Relaxed structures from a DFT study of Co on Nb's site in LiNbO3 (R3c)

They can include metastable forms and reference structures, such as a clean host or a free molecule. Learned potentials proposed many of the starting structures, and made any amorphous part.

A periodic cell (CoLi38Nb37O114, charge -4, atomic moments summing to 3.9 μB), relaxed in r2SCAN:
190
Lattice="7.7065 10.3818 4.6279 12.8441 -1.4831 -4.6279 -5.1376 11.8649 -4.6279" pbc="T T T"
Li 7.707 10.374 -9.089
O 8.391 8.917 -7.666
O 6.105 10.515 -7.673
O 8.629 11.695 -7.672
Li 5.247 8.915 -6.912
Li 10.204 8.969 -6.906
Li 7.677 13.233 -6.906
Nb 2.57 10.377 -6.255
Co 7.71 10.371 -6.282
Nb 10.271 14.82 -6.254
Nb 10.263 5.936 -6.249
O 12.17 3.005 -5.372
O 9.278 4.545 -5.366
O 6.797 5.749 -5.375
O 11.94 5.727 -5.359
O 4.413 7.441 -5.357
O 1.575 9.016 -5.374
O 11.897 8.993 -5.358
O -0.915 10.178 -5.353
O 1.876 11.925 -5.373
O 12.17 11.899 -5.378
O 4.153 13.476 -5.377
O 11.966 14.641 -5.371
O 9.599 16.366 -5.374
O 11.855 17.923 -5.382
O 9.59 7.43 -5.325
O 6.638 8.976 -5.328
O 9.456 10.148 -5.324
O 4.211 10.218 -5.333
O 7.035 11.997 -5.329
O 9.318 13.48 -5.321
O 6.796 14.692 -5.333
Li 7.694 7.438 -4.676
Li 10.26 11.832 -4.673
Li 5.173 11.858 -4.682
Li 10.29 2.961 -4.613
Li 2.582 7.437 -4.603
Li 12.813 7.402 -4.604
Li -0.011 11.846 -4.623
Li 7.726 16.284 -4.603
Li 12.842 16.319 -4.622
Nb 12.9 4.452 -3.965
Nb -0.022 8.858 -3.966
Nb 5.278 8.902 -4.004
Nb 10.203 9.01 -4
Nb 7.652 13.221 -4.016
Nb 10.256 17.83 -3.964
Nb 10.288 -0.027 -3.898
Nb 7.709 4.451 -3.947
Nb -2.593 13.34 -3.901
Nb 2.582 13.337 -3.946
Nb 12.839 13.34 -3.944
Nb 15.44 17.813 -3.905
O 8.58 -0.167 -3.055
O 5.843 1.545 -3.05
O 3.567 3.069 -3.057
O 8.688 3.086 -3.057
O 6.027 4.269 -3.062
O 11.197 4.258 -3.058
O 13.551 5.981 -3.055
O 0.982 7.515 -3.055
O 11.316 7.549 -3.061
O 3.453 8.663 -3.064
O 0.681 10.417 -3.073
O 16.108 10.441 -3.055
O -1.562 11.971 -3.053
O 13.839 11.974 -3.064
O 0.904 13.169 -3.066
O 16.294 13.179 -3.058
O -1.863 14.893 -3.053
O 3.263 14.88 -3.059
O 8.356 14.917 -3.056
O 13.53 14.869 -3.063
O 0.991 16.416 -3.058
O 11.254 16.443 -3.074
O 3.451 17.614 -3.06
O 8.596 17.634 -3.061
O 13.724 17.591 -3.051
O 10.971 19.347 -3.057
O 10.961 1.55 -3.049
O 13.849 3.063 -3.05
O 3.26 5.946 -3.03
O 8.398 5.977 -3.046
O 6.127 7.497 -3.009
O -1.683 8.701 -3.036
O 8.592 8.714 -3.02
O 13.765 8.74 -3.033
O 5.821 10.437 -3.015
O 10.995 10.448 -3.008
O 3.547 11.974 -3.047
O 8.704 11.963 -3.005
O 6.01 13.166 -2.991
O 11.181 13.173 -3.038
O 6.096 16.44 -3.031
O 16.404 16.395 -3.035
Li 10.298 5.955 -2.36
Li 2.589 10.343 -2.356
Li 10.244 14.826 -2.357
Li 7.721 1.488 -2.312
Li 0.021 5.926 -2.301
Li 5.144 5.919 -2.302
Li 15.409 5.944 -2.3
Li 7.705 10.375 -2.301
Li 12.85 10.388 -2.293
Li 0.005 14.813 -2.315
Li 5.136 14.819 -2.302
Li 15.401 14.826 -2.308
Li 7.696 19.264 -2.302
Nb 12.769 7.422 -1.664
Nb 2.615 7.475 -1.673
Nb 7.744 16.233 -1.664
Nb 0.012 2.947 -1.615
Nb 5.146 2.957 -1.616
Nb 10.299 2.991 -1.635
Nb 7.706 7.404 -1.619
Nb 17.997 7.437 -1.616
Nb 0.009 11.828 -1.634
Nb 5.139 11.875 -1.622
Nb 10.262 11.862 -1.636
Nb 15.424 11.859 -1.619
Nb 2.568 16.307 -1.618
Nb 12.82 16.327 -1.637
Nb 5.106 20.759 -1.622
O 4.166 1.596 -0.755
O 9.576 4.521 -0.752
O 1.579 6.066 -0.752
O 14.503 7.222 -0.759
O 1.694 11.687 -0.751
O 17.093 11.703 -0.757
O 11.846 14.931 -0.753
O 1.872 17.829 -0.752
O 7.046 17.834 -0.755
O 1.882 0.056 -0.726
O 1.695 2.788 -0.744
O 6.826 2.798 -0.745
O 4.459 4.505 -0.742
O 6.73 6.032 -0.724
O 11.85 6.036 -0.732
O 4.255 7.23 -0.722
O 9.388 7.244 -0.737
O 7.024 8.941 -0.718
O 1.874 8.956 -0.73
O 12.16 8.954 -0.715
O 17.285 8.968 -0.744
O 4.143 10.489 -0.739
O 9.287 10.487 -0.698
O 14.424 10.5 -0.739
O 19.564 10.498 -0.724
O 6.793 11.677 -0.697
O 11.951 11.675 -0.702
O 4.431 13.401 -0.72
O 9.582 13.402 -0.736
O 14.717 13.397 -0.743
O 1.589 14.93 -0.749
O 6.711 14.938 -0.722
O 4.252 16.128 -0.741
O 9.399 16.137 -0.731
O 4.137 19.366 -0.725
O 1.669 20.576 -0.707
Li 7.713 4.44 0.007
Li 2.582 4.461 -0.014
Li 5.143 8.902 0.007
Li 10.277 8.894 0.02
Li 15.391 8.894 -0.013
Li 2.563 13.34 0.006
Li 7.708 13.338 0.007
Li 12.843 13.342 -0.004
Li 5.153 17.772 -0.008
Nb 5.141 5.932 0.701
Nb 10.273 5.925 0.691
Nb 2.579 10.377 0.685
Nb 7.731 10.377 0.683
Nb 12.837 10.394 0.698
Nb 5.139 14.821 0.702
Nb 10.283 14.816 0.687
O 3.469 5.766 1.574
O 5.837 7.461 1.585
O 10.952 7.471 1.572
O 3.568 9.014 1.569
O 8.689 8.989 1.609
O 13.825 9.011 1.572
O 6.035 10.187 1.603
O 11.174 10.201 1.607
O 8.405 11.915 1.587
O 6.125 13.452 1.585
O 8.599 14.637 1.569
O 5.835 16.35 1.576
Li 7.707 7.393 2.349
Li 5.138 11.855 2.33
Li 10.289 11.862 2.34

A periodic cell (CoLi38Nb37O114, charge -3, atomic moments summing to 3 μB), relaxed in r2SCAN with forces of up to 0.11 eV/Å left:
190
Lattice="7.7065 10.3818 4.6279 12.8441 -1.4831 -4.6279 -5.1376 11.8649 -4.6279" pbc="T T T"
Li 7.707 10.382 -9.093
O 8.386 8.926 -7.668
O 6.106 10.524 -7.667
O 8.629 11.699 -7.667
Li 5.248 8.93 -6.909
Li 10.195 8.979 -6.908
Li 7.679 13.24 -6.909
Co 7.707 10.384 -6.283
Nb 10.271 5.938 -6.243
Nb 2.576 10.385 -6.243
Nb 10.275 14.825 -6.243
O 12.164 3.014 -5.371
O 9.276 4.563 -5.373
O 11.948 5.747 -5.371
O 6.795 5.757 -5.381
O 4.416 7.45 -5.354
O 1.572 9.029 -5.371
O 11.893 8.999 -5.355
O -0.903 10.208 -5.372
O 1.883 11.935 -5.373
O 12.17 11.906 -5.38
O 4.157 13.486 -5.38
O 6.813 14.701 -5.355
O 11.964 14.652 -5.374
O 9.604 16.374 -5.371
O 11.861 17.927 -5.372
O 9.593 7.438 -5.333
O 6.64 8.985 -5.322
O 4.214 10.224 -5.333
O 9.451 10.158 -5.322
O 7.03 12.007 -5.323
O 9.315 13.488 -5.333
Li 7.698 7.446 -4.678
Li 10.256 11.844 -4.678
Li 5.168 11.861 -4.678
Li 10.284 2.967 -4.613
Li 12.806 7.412 -4.601
Li 2.585 7.453 -4.601
Li -0.003 11.859 -4.613
Li 7.731 16.284 -4.601
Li 12.84 16.323 -4.613
Nb 12.898 4.454 -3.955
Nb -0.023 8.852 -3.955
Nb 5.28 8.906 -4.001
Nb 10.2 9.02 -4.001
Nb 7.641 13.224 -4.001
Nb 10.246 17.842 -3.955
Nb 10.289 -0.021 -3.896
Nb 7.7 4.462 -3.94
Nb -2.594 13.348 -3.896
Nb 2.583 13.349 -3.94
Nb 12.837 13.337 -3.94
Nb 15.426 17.821 -3.896
O 8.583 -0.166 -3.05
O 10.962 1.557 -3.05
O 3.566 3.076 -3.053
O 8.693 3.101 -3.063
O 13.849 3.072 -3.057
O 6.025 4.277 -3.061
O 11.19 4.274 -3.072
O 8.393 5.992 -3.054
O 13.55 5.986 -3.055
O 0.977 7.523 -3.055
O 11.317 7.554 -3.061
O -1.695 8.72 -3.057
O 3.452 8.672 -3.061
O 0.675 10.422 -3.073
O 16.106 10.451 -3.054
O 3.56 11.985 -3.052
O 13.837 11.979 -3.06
O 0.908 13.171 -3.063
O 11.168 13.174 -3.052
O -1.867 14.899 -3.051
O 3.26 14.893 -3.061
O 8.354 14.924 -3.061
O 13.521 14.877 -3.063
O 16.405 16.416 -3.051
O 11.257 16.455 -3.072
O 3.449 17.624 -3.053
O 8.594 17.642 -3.054
O 13.723 17.614 -3.05
O 10.969 19.358 -3.057
O 5.837 1.545 -3.05
O 3.261 5.954 -3.028
O 6.123 7.506 -3.006
O 8.588 8.719 -3.024
O 13.767 8.748 -3.027
O 5.825 10.452 -3.024
O 10.991 10.45 -3.006
O -1.563 11.978 -3.05
O 8.708 11.979 -3.024
O 6.008 13.194 -3.006
O 16.297 13.183 -3.05
O 0.988 16.423 -3.05
O 6.094 16.449 -3.027
Li 10.291 5.965 -2.366
Li 2.589 10.354 -2.366
Li 10.242 14.83 -2.365
Li 7.722 1.495 -2.314
Li 0.025 5.93 -2.297
Li 5.141 5.926 -2.298
Li 15.405 5.956 -2.298
Li 7.707 10.383 -2.309
Li 12.85 10.389 -2.297
Li 0.003 14.815 -2.315
Li 5.13 14.833 -2.298
Li 15.397 14.839 -2.314
Li 7.692 19.263 -2.298
Nb 12.76 7.426 -1.661
Nb 2.621 7.485 -1.662
Nb 7.741 16.236 -1.662
Nb 0.005 2.958 -1.607
Nb 5.139 2.96 -1.61
Nb 10.305 2.99 -1.632
Nb 7.703 7.419 -1.617
Nb 17.988 7.425 -1.607
Nb 0.007 11.83 -1.633
Nb 5.143 11.868 -1.617
Nb 10.276 11.861 -1.617
Nb 15.42 11.87 -1.61
Nb 2.563 16.318 -1.609
Nb 12.811 16.329 -1.633
Nb 5.128 20.765 -1.607
O 9.583 4.524 -0.751
O 1.573 6.076 -0.76
O 14.505 7.224 -0.76
O 1.695 11.688 -0.751
O 11.844 14.938 -0.751
O 7.045 17.85 -0.76
O 1.883 0.056 -0.723
O 4.161 1.6 -0.747
O 1.689 2.788 -0.741
O 6.823 2.802 -0.743
O 4.459 4.512 -0.737
O 6.728 6.044 -0.721
O 11.852 6.042 -0.726
O 4.255 7.239 -0.72
O 9.384 7.25 -0.739
O 1.876 8.965 -0.726
O 7.02 8.957 -0.722
O 12.157 8.965 -0.719
O 17.295 8.969 -0.741
O 4.156 10.498 -0.738
O 9.286 10.501 -0.722
O 14.416 10.505 -0.736
O 19.563 10.502 -0.723
O 6.816 11.692 -0.722
O 11.955 11.705 -0.721
O 17.087 11.704 -0.748
O 4.439 13.4 -0.721
O 9.583 13.402 -0.739
O 14.716 13.409 -0.743
O 1.583 14.939 -0.743
O 6.711 14.944 -0.72
O 4.247 16.132 -0.737
O 9.395 16.143 -0.726
O 1.874 17.846 -0.747
O 4.138 19.392 -0.742
O 1.676 20.591 -0.723
Li 7.713 4.448 0.004
Li 2.577 4.47 -0.018
Li 5.137 8.903 0.007
Li 10.273 8.897 0.008
Li 15.393 8.897 -0.017
Li 2.564 13.346 0.005
Li 7.71 13.348 0.008
Li 12.844 13.356 0.004
Li 5.151 17.781 -0.017
Nb 5.143 5.935 0.706
Nb 10.268 5.931 0.695
Nb 2.571 10.39 0.695
Nb 7.707 10.383 0.704
Nb 12.841 10.386 0.706
Nb 5.137 14.827 0.706
Nb 10.281 14.827 0.695
O 3.468 5.773 1.578
O 5.836 7.478 1.582
O 10.946 7.484 1.571
O 3.577 9.028 1.571
O 8.69 9.017 1.584
O 13.819 9.018 1.578
O 6.032 10.216 1.585
O 11.159 10.215 1.584
O 8.4 11.917 1.584
O 6.127 13.456 1.583
O 8.598 14.639 1.572
O 5.834 16.359 1.578
Li 7.706 7.407 2.343
Li 5.13 11.872 2.344
Li 10.286 11.871 2.344

A periodic cell (CoLi38Nb37O114, charge -1, atomic moments summing to 1 μB), relaxed in r2SCAN with forces of up to 0.11 eV/Å left:
190
Lattice="7.7065 10.3818 4.6279 12.8441 -1.4831 -4.6279 -5.1376 11.8649 -4.6279" pbc="T T T"
Li 7.707 10.384 -9.126
O 8.318 8.982 -7.555
O 6.191 10.554 -7.557
O 8.616 11.616 -7.552
Li 5.228 8.931 -6.894
Li 10.207 8.955 -6.896
Li 7.693 13.259 -6.893
Co 7.709 10.386 -6.299
Nb 10.279 5.927 -6.237
Nb 2.564 10.383 -6.236
Nb 10.28 14.837 -6.236
O 12.162 3.025 -5.368
O 9.288 4.558 -5.368
O 6.821 5.754 -5.373
O 11.96 5.76 -5.371
O 4.492 7.479 -5.379
O 1.573 9.013 -5.37
O 6.74 9.126 -5.358
O 11.822 9.053 -5.383
O -0.893 10.204 -5.368
O 9.269 10.18 -5.361
O 7.099 11.842 -5.36
O 1.871 11.928 -5.368
O 12.159 11.931 -5.374
O 4.141 13.467 -5.374
O 6.802 14.617 -5.381
O 11.962 14.666 -5.368
O 9.587 16.38 -5.37
O 11.851 17.921 -5.366
O 9.591 7.448 -5.348
O 4.221 10.221 -5.344
O 9.308 13.483 -5.347
Li 7.706 7.477 -4.695
Li 5.188 11.839 -4.692
Li 10.226 11.836 -4.693
Li 10.276 2.957 -4.617
Li 2.607 7.433 -4.622
Li 12.814 7.443 -4.625
Li -0.01 11.873 -4.618
Li 7.701 16.276 -4.624
Li 12.856 16.322 -4.616
Nb 5.239 8.926 -3.982
Nb 10.206 8.962 -3.976
Nb 7.683 13.255 -3.978
Nb 10.309 -0.031 -3.876
Nb 7.704 4.46 -3.927
Nb 12.866 4.454 -3.936
Nb -0.007 8.881 -3.934
Nb -2.612 13.337 -3.876
Nb 2.579 13.347 -3.928
Nb 12.837 13.341 -3.927
Nb 10.264 17.81 -3.933
Nb 15.423 17.842 -3.875
O 10.962 1.547 -3.054
O 8.698 3.086 -3.059
O 13.841 3.086 -3.054
O 6.033 4.272 -3.051
O 11.182 4.276 -3.054
O 13.522 6.003 -3.055
O 1.003 7.537 -3.057
O 6.16 7.524 -3.066
O 11.257 7.588 -3.066
O -1.681 8.723 -3.053
O 3.509 8.699 -3.064
O 0.681 10.429 -3.052
O 10.953 10.47 -3.071
O -1.572 11.982 -3.056
O 13.836 11.989 -3.051
O 0.891 13.174 -3.058
O 6.006 13.151 -3.069
O 3.251 14.889 -3.052
O 8.351 14.857 -3.065
O 13.531 14.888 -3.057
O 11.259 16.442 -3.052
O 8.593 17.61 -3.056
O 13.73 17.618 -3.054
O 10.961 19.341 -3.051
O 8.603 -0.182 -3.043
O 5.819 1.54 -3.044
O 3.561 3.082 -3.044
O 3.262 5.976 -3.047
O 8.403 5.98 -3.036
O 8.587 8.725 -3.022
O 13.74 8.737 -3.05
O 5.828 10.448 -3.017
O 16.102 10.442 -3.043
O 3.546 11.984 -3.035
O 8.702 11.974 -3.023
O 11.171 13.185 -3.037
O 16.308 13.171 -3.043
O -1.889 14.89 -3.042
O 0.993 16.438 -3.044
O 6.116 16.434 -3.05
O 16.408 16.441 -3.044
O 3.458 17.625 -3.043
Li 7.707 1.485 -2.312
Li 0.02 5.939 -2.304
Li 5.149 5.937 -2.317
Li 15.401 5.946 -2.305
Li 10.288 5.961 -2.336
Li 2.591 10.357 -2.34
Li 7.706 10.383 -2.31
Li 12.835 10.391 -2.318
Li 0.002 14.833 -2.312
Li 5.136 14.821 -2.318
Li 10.245 14.826 -2.337
Li 15.413 14.832 -2.311
Li 7.703 19.265 -2.304
Nb -0.009 2.958 -1.601
Nb 5.13 2.956 -1.598
Nb 10.27 2.976 -1.625
Nb 7.702 7.413 -1.611
Nb 12.806 7.428 -1.634
Nb 17.995 7.412 -1.601
Nb 2.605 7.451 -1.638
Nb 0.011 11.868 -1.624
Nb 5.139 11.872 -1.61
Nb 10.28 11.861 -1.612
Nb 15.427 11.863 -1.597
Nb 2.565 16.327 -1.597
Nb 7.717 16.272 -1.635
Nb 12.841 16.304 -1.622
Nb 5.135 20.778 -1.601
O 1.874 0.059 -0.704
O 4.138 1.611 -0.723
O 1.659 2.773 -0.698
O 6.813 2.794 -0.737
O 4.455 4.51 -0.73
O 9.589 4.506 -0.731
O 6.715 6.046 -0.731
O 1.591 6.081 -0.744
O 11.84 6.056 -0.742
O 4.262 7.246 -0.729
O 9.38 7.24 -0.731
O 14.493 7.242 -0.742
O 17.322 8.95 -0.698
O 1.893 8.97 -0.741
O 7.021 8.953 -0.719
O 12.146 8.967 -0.73
O 4.148 10.508 -0.729
O 9.286 10.503 -0.721
O 14.42 10.502 -0.729
O 19.566 10.492 -0.705
O 1.675 11.695 -0.73
O 6.812 11.692 -0.719
O 11.959 11.69 -0.735
O 17.09 11.678 -0.723
O 4.449 13.413 -0.732
O 9.593 13.401 -0.732
O 14.728 13.403 -0.735
O 6.713 14.936 -0.729
O 11.857 14.948 -0.731
O 1.581 14.952 -0.735
O 4.248 16.138 -0.73
O 9.389 16.126 -0.742
O 7.035 17.831 -0.743
O 1.895 17.861 -0.722
O 4.14 19.428 -0.698
O 1.682 20.598 -0.705
Li 7.704 4.445 0.013
Li 2.574 4.457 0
Li 5.14 8.908 0.009
Li 10.268 8.898 0.009
Li 15.409 8.903 0.004
Li 7.712 13.344 0.009
Li 12.851 13.348 0.012
Li 2.567 13.356 0.013
Li 5.138 17.794 0.002
Nb 5.14 5.935 0.705
Nb 10.271 5.935 0.703
Nb 2.571 10.386 0.703
Nb 7.706 10.382 0.712
Nb 12.84 10.382 0.704
Nb 5.139 14.829 0.704
Nb 10.276 14.827 0.703
O 3.465 5.768 1.575
O 5.831 7.474 1.594
O 10.95 7.475 1.59
O 3.565 9.029 1.59
O 8.695 9.017 1.592
O 13.825 9.018 1.574
O 6.029 10.21 1.592
O 11.163 10.213 1.593
O 8.395 11.92 1.593
O 6.126 13.462 1.593
O 8.603 14.644 1.589
O 5.831 16.365 1.575
Li 7.711 7.411 2.346
Li 5.132 11.865 2.346
Li 10.279 11.872 2.346

A periodic cell (CoLi38Nb37O114, charge +1, atomic moments summing to 2.7 μB), relaxed in r2SCAN:
190
Lattice="7.7065 10.3818 4.6279 12.8441 -1.4831 -4.6279 -5.1376 11.8649 -4.6279" pbc="T T T"
Li 7.707 10.382 -9.16
O 8.349 9.006 -7.584
O 6.196 10.507 -7.585
O 8.573 11.624 -7.586
Li 7.725 13.324 -6.956
Li 5.154 8.921 -6.949
Li 10.245 8.898 -6.944
Co 7.707 10.378 -6.279
Nb 10.278 5.918 -6.241
Nb 2.559 10.382 -6.241
Nb 10.283 14.837 -6.241
O 12.155 3.019 -5.356
O 9.294 4.564 -5.358
O 6.837 5.752 -5.359
O 11.953 5.758 -5.354
O 4.528 7.51 -5.378
O 9.594 7.489 -5.38
O 1.581 9.012 -5.355
O 6.853 9.13 -5.43
O 11.782 9.061 -5.377
O -0.891 10.208 -5.356
O 4.262 10.192 -5.381
O 9.214 10.261 -5.432
O 7.054 11.737 -5.429
O 1.877 11.912 -5.358
O 12.149 11.94 -5.359
O 4.133 13.447 -5.359
O 9.263 13.457 -5.383
O 6.811 14.568 -5.377
O 11.947 14.661 -5.357
O 9.585 16.367 -5.353
O 11.856 17.911 -5.357
Li 10.273 2.948 -4.618
Li 2.585 7.41 -4.63
Li 7.743 7.417 -4.643
Li 12.84 7.429 -4.63
Li 5.116 11.835 -4.635
Li -0.013 11.873 -4.618
Li 10.255 11.892 -4.641
Li 7.695 16.302 -4.63
Li 12.86 16.318 -4.618
Nb 10.313 -0.043 -3.884
Nb 7.702 4.439 -3.917
Nb 12.829 4.444 -3.912
Nb 0.004 8.91 -3.911
Nb 5.099 8.916 -3.926
Nb 10.277 8.852 -3.926
Nb -2.622 13.332 -3.884
Nb 12.852 13.344 -3.916
Nb 2.564 13.353 -3.917
Nb 7.744 13.371 -3.926
Nb 10.285 17.784 -3.912
Nb 15.429 17.846 -3.885
O 3.25 6.002 -3.054
O 6.149 7.558 -3.101
O 8.569 8.728 -3.093
O 13.725 8.708 -3.055
O 10.928 10.442 -3.101
O 5.846 10.457 -3.092
O 8.706 11.952 -3.093
O 6.042 13.137 -3.104
O 6.145 16.427 -3.055
O 8.613 -0.196 -3.041
O 5.808 1.532 -3.044
O 10.976 1.515 -3.034
O 3.556 3.086 -3.04
O 8.706 3.068 -3.045
O 13.827 3.084 -3.046
O 6.034 4.265 -3.043
O 11.161 4.258 -3.034
O 8.396 5.981 -3.046
O 13.515 5.988 -3.037
O 1 7.544 -3.038
O 11.239 7.526 -3.031
O -1.672 8.728 -3.044
O 3.47 8.747 -3.031
O 0.678 10.447 -3.032
O 16.097 10.431 -3.04
O -1.603 11.98 -3.035
O 3.555 11.981 -3.049
O 13.837 11.987 -3.043
O 0.876 13.169 -3.044
O 11.169 13.175 -3.047
O 16.317 13.158 -3.045
O -1.905 14.88 -3.039
O 3.248 14.884 -3.042
O 8.412 14.865 -3.029
O 13.538 14.899 -3.044
O 0.994 16.446 -3.044
O 11.28 16.432 -3.034
O 16.412 16.451 -3.041
O 3.465 17.62 -3.041
O 8.604 17.605 -3.038
O 13.748 17.64 -3.037
O 10.965 19.326 -3.044
Li 7.699 1.467 -2.311
Li 0.001 5.929 -2.302
Li 5.14 5.939 -2.323
Li 10.268 5.911 -2.285
Li 15.414 5.93 -2.301
Li 2.558 10.396 -2.286
Li 7.708 10.38 -2.342
Li 12.836 10.376 -2.323
Li -0.007 14.842 -2.311
Li 5.145 14.822 -2.324
Li 10.297 14.832 -2.284
Li 15.428 14.827 -2.311
Li 7.706 19.278 -2.301
Nb 10.252 2.947 -1.612
Nb -0.017 2.955 -1.603
Nb 5.121 2.952 -1.592
Nb 2.555 7.397 -1.593
Nb 7.699 7.419 -1.624
Nb 12.865 7.409 -1.592
Nb 17.998 7.402 -1.603
Nb -0.002 11.891 -1.611
Nb 5.148 11.866 -1.625
Nb 10.273 11.853 -1.624
Nb 15.432 11.852 -1.592
Nb 2.568 16.332 -1.592
Nb 7.7 16.333 -1.591
Nb 12.871 16.299 -1.612
Nb 5.14 20.78 -1.603
O 4.471 13.409 -0.75
O 1.871 0.061 -0.716
O 4.126 1.608 -0.712
O 1.646 2.77 -0.697
O 6.808 2.781 -0.731
O 4.447 4.506 -0.728
O 9.602 4.487 -0.72
O 1.578 6.042 -0.721
O 6.701 6.063 -0.749
O 11.851 6.053 -0.729
O 4.245 7.244 -0.735
O 9.371 7.23 -0.739
O 14.527 7.241 -0.72
O 12.153 8.95 -0.736
O 17.327 8.936 -0.697
O 1.887 8.953 -0.728
O 7.021 8.959 -0.744
O 4.146 10.513 -0.74
O 9.28 10.496 -0.745
O 14.423 10.493 -0.728
O 19.56 10.485 -0.716
O 1.656 11.686 -0.72
O 6.82 11.685 -0.744
O 11.946 11.667 -0.749
O 17.093 11.665 -0.711
O 9.602 13.397 -0.739
O 14.737 13.4 -0.731
O 6.722 14.945 -0.736
O 1.574 14.958 -0.73
O 11.863 14.967 -0.721
O 4.25 16.139 -0.728
O 9.381 16.133 -0.728
O 1.901 17.866 -0.712
O 7.013 17.856 -0.719
O 4.147 19.433 -0.698
O 1.688 20.592 -0.716
Li 2.563 4.431 0.017
Li 7.7 4.451 0.009
Li 5.138 8.905 0.008
Li 10.268 8.893 0.008
Li 15.43 8.9 0.017
Li 2.575 13.35 0.009
Li 7.714 13.342 0.009
Li 12.844 13.339 0.009
Li 5.126 17.808 0.018
Nb 5.136 5.933 0.701
Nb 10.278 5.933 0.711
Nb 2.57 10.374 0.71
Nb 7.706 10.379 0.703
Nb 12.841 10.376 0.701
Nb 5.141 14.827 0.701
Nb 10.271 14.829 0.711
O 3.458 5.75 1.584
O 5.825 7.471 1.585
O 10.955 7.468 1.594
O 3.561 9.021 1.593
O 8.702 9.021 1.582
O 13.839 9.014 1.584
O 6.032 10.196 1.581
O 11.165 10.204 1.584
O 8.385 11.92 1.582
O 6.129 13.462 1.584
O 8.603 14.648 1.593
O 5.823 16.371 1.585
Li 7.714 7.418 2.334
Li 5.138 11.854 2.336
Li 10.268 11.867 2.335
